DFT results

r²SCAN predicts that tetragonal CoFeCrS4 [P4122] has a maximum magnetic moment on an individual atom of 3.69 Bohr magnetons, a magnetisation μ_0M of 0.47 T, a modulus of the electron spin polarization P(E_F) of 9 % and an energy by which FM order is favored over the best competing order of -103 meV per magnetic atom.

r2SCAN+U predicts that orthorhombic LiCrSiO4 [Imma] has a magnetisation μ_0M of 0.00 T and an energy by which FM order is favored over the best competing order of -49 meV per magnetic atom.

r²SCAN gives hexagonal UPtAl [P-62m] a volume of 19.9 Å3/atom.

GGA-PBE predicts that tetragonal TbPd4In3 [P4/mmm] has a modulus of rigidity of 31 GPa and a Young's modulus (Y) of 85 GPa.

GGA-PBEsol predicts that orthorhombic Sr2LuGaO5 [Ima2] has a magnetic moment per atom of 0.00 μ_B/atom.

r²SCAN predicts that tetragonal BaCrS2 [P4/nmm] has a density of 4.32 g/cm3, a signed distance to the hull of all other phases (positive above) of 13 meV atom⁻¹, a cohesion energy of 4.52 eV per atom and a density of states at the Fermi energy of 0.09 per eV per atom.

PBE+U gives Cr2VO5 [P-1] a density of 4.72 g/cm3.

PBEsol+DMFT at 600 K gives orthorhombic Na2CoS2 [Ibam] (double counting: following, kelvin: 600) a magnetic-ion contribution to the states at the poorer edge of that gap of 70 %.

an optimally tuned hybrid (PBE-based) gives CdSO4 [Cmcm] a tuned percentage of short-range HF exchange of 34.7 % and a spread of the WF selected for tuning of 0.82 Å².

r²SCAN predicts that Cs2MnCrS4 [Imm2] has a density of 3.37 g/cm3, a signed distance to the hull of all other phases (positive above) of 21 meV atom⁻¹ and a cohesion energy of 3.70 eV per atom.

r²SCAN gives CdCo2O4 spinel a formation energy from the elements of -1.32 eV per atom.

HSE06+D3 gives triclinic I6BrCl [P1] a magnetic moment per atom of 0.00 μ_B/atom.

r2SCAN+rVV10 gives monoclinic LiB(OH)4 [P21] a volume of 7.8 Å3/atom. In experiments on LiB(OH)4 (Pbca), the volume is 7.76 Å³/atom (120 K, diffraction).

r²SCAN gives rhombohedral K2SrSnI6 [R3] a magnetic moment per atom of 0.00 μ_B/atom.

PBE+D3 gives orthorhombic Hg2AsI [Pmma] a density of 7.54 g/cm3.

HSEsol predicts that alpha-NaSbS2 has a computed energy gap of 1.40 eV. In the lab, NaSbS2 (C2/c) shows an optical gap of 1.73 eV (at room temperature, by diffuse reflectance, on a powder).